Simulation summary

Experimentally, CsI (Pm-3m) at ambient pressure has a band gap of 6.2 eV.
Q: What does HSE06@PBE give for CsCl-type CsI (at 3 GPa)?
A: The calculated lowest direct bandgap is 4.887 eV.